First-principles data

[BLYP] shandite-type Co3Sn2S2: lattice parameter along the a axis = 5.559 Å, unit-cell edge length c = 13.415 Å; vs measured: a = 5.367, c = 13.17 Å (powder XRD)